DFT results

With PBEsol, we obtain for Cl3InNa2 [P-3m1] an energy of formation of -1.5 eV per atom. With SevenNet-0 (machine-learned potential), we obtain for Al4Ir2NiPt [Pm] a lowest optical phonon at the zone centre (negative if imaginary) of 68.40 cm⁻¹. Calculations on IrRu3 [Pmm2] (+1.5% biaxial strain in the (010) plane) with LDA (VWN) yield a density of states within about 0.2 eV of the Fermi level of 0.828 states/eV per atom and a mean Fermi velocity of 5.686 10⁵ m/s. With SevenNet-0 (machine-learned potential), we obtain for La2AlNiO6 [P4/mmm] (-0.5% biaxial strain in the (001) plane) an energy relative to the unstrained cell of 0.547 meV/atom and a mean in-plane stress, positive in tension of -1.551 GPa. With CHGNet 0.3.0 (machine-learned potential), we obtain for Co3Ge2 [P-6m2] (-1.5% uniaxial strain along [0001]) a volume of 13 Å³ per atom. Calculations on Hf3Si8Ti4Zr [Pm] with WC (remark: doubtful: the average over energy may be far from the value at the Fermi level itself, and can even change the other way) yield a density of states within about 0.4 eV of the Fermi level of 0.364 states/eV per atom. Calculations on AsGa4P3 [P3m1] with HSE06+D3(BJ) yield a theoretical smallest direct gap of 1.718 eV. Calculations on melilite-type Ba2CoO7Si2 (+1.5% shear strain between [110] and [001]) with rigid-ion Morse (force field) yield an energy relative to the unstrained cell of 0.419 meV/atom and a shear stress of 0.570 GPa. Calculations on AgCuS [Cmcm] (+3% biaxial strain in the (001) plane, other dimensions held) with PBEsol (remark: doubtful: it relaxed to a cell whose proportions differ from the given one's by over 8%) yield an energy relative to the unstrained cell of 17.28 meV/atom and a mean in-plane stress, positive in tension of 4.980 GPa. With PBE+D3(BJ), we obtain for Se8Sn3Zr [P-3m1] (remark: doubtful: the gap is so narrow that the bands may be inverted) a hole mass (harmonic mean over directions) of 0.460 m_e. With r²SCAN, we obtain for AgAu3In2 [C2/m] a density of states within about 0.2 eV of the Fermi level of 0.264 states/eV per atom. Calculations on Ba2F6Sr [P-3m1] with PBEsol (remark: without LO-TO splitting) yield a top optical phonon of 319 cm⁻¹. Calculations on HfO8Ti3 [C222] with RPBE yield a theoretical smallest direct gap of 2.278 eV. Calculations on Ce2Cl3Br3 [Pm] (-3.6% uniaxial strain along [010], other dimensions held) with PBE yield a density of states within about 0.2 eV of the Fermi level of 1.464 states/eV per atom, a spin polarisation near the Fermi level of 100 %, a largest spin moment on one atom of 0.984 μB, an energy relative to the unstrained cell of 7.655 meV/atom and a uniaxial stress, positive in tension of -2.360 GPa. With HSE06@PBE, we obtain for MgZnO2 [Pmc21] (-1.6% uniaxial strain along [100]) a theoretical smallest direct gap of 3.870 eV. Experimentally, MgZnO2 (alloy, P63mc) has a band gap of 4.5 eV (film). Calculations on AgBrClNa [R3m] with PBE yield a mean electron mass of 0.31 electron masses. Calculations on LaO8Si2Ta [I-4m2] with HSE06@PBE yield a theoretical band gap of 4.9 eV. With PBE, we obtain for STeZn2 [P-4m2] (-2% biaxial strain in the (001) plane) (remark: without LO-TO splitting) a top optical phonon of 260 cm⁻¹. With PBEsol, we obtain for CuLaOSe [P4/nmm] (-1.5% biaxial strain in the (110) plane, other dimensions held) a lowest optical phonon at the zone centre (negative if imaginary) of 59.47 cm⁻¹, a mean electronic relative permittivity of 8.354 and a long-wavelength refractive index (mean over directions) of 2.890. Calculations on Hf2IrAgSn2 [R3m] (+1.6% uniaxial strain along [1-100], other dimensions held) with LDA yield a hole mass (harmonic mean over directions) of 0.405 m_e, an energy relative to the unstrained cell of 3.594 meV/atom and a uniaxial stress, positive in tension of 3.550 GPa. With MACE-MPA-0 (machine-learned potential), we obtain for delta-NW (-0.75% uniaxial strain along [11-20]) (remark: without LO-TO splitting) a top optical phonon of 581 cm⁻¹. With PBE, we obtain for In3N8V3 [Pm] (+2.4% biaxial strain in the (001) plane) an energy relative to the unstrained cell of 8.039 meV/atom and a mean in-plane stress, positive in tension of 3.678 GPa. With revPBE+D3(BJ), we obtain for BiCuSe2 [R-3m] a volume of 21 Å³ per atom. With PBE, we obtain for Cd2Te3Zn [Cmc21] a mean electron mass of 0.06 electron masses. Calculations on Ba3Ti3O8 [C2/m] (-1% uniaxial strain along [100]) with PBE yield a net moment of 0.1 μB per atom. With PBE, we obtain for Cd4Mg3Te8Zn [I-4m2] (at 1.5 GPa) a mean electron mass of 0.11 electron masses. Calculations on rutile O2Ru with GFN1-xTB (tight binding) (remark: without LO-TO splitting) yield a top optical phonon of 532 cm⁻¹. When it is measured, the highest zone-centre phonon is 716 cm⁻¹ (rutile, single crystal, B2g, highest of Raman-active modes only, Raman scattering). With PBEsol, we obtain for CrWN2 [P-62m] a lattice constant a of 4.834 Å, a lattice constant c of 5.429 Å, a density of 11.96 g/cm³ and a mean distance to the nearest neighbour of 2.103 Å. Calculations on tetragonal C2Sr with r²SCAN yield a theoretical band gap of 2.0 eV. With PBE, we obtain for BFe2NbTi3 [Fd-3m] a volume of 14 Å³ per atom. With PBEsol, we obtain for Hf2O6PbSr [Pmm2] (remark: doubtful: it includes the strain energy of another functional's geometry) an energy of formation of -3.0 eV per atom. Calculations on Hf3Zr5N8 [P-6m2] (P-6m2 order with 12% unlike pairs) with r²SCAN yield a density of states within about 0.4 eV of the Fermi level of 0.247 states/eV per atom and an energy relative to the P3m1 order of 0.896 meV/atom.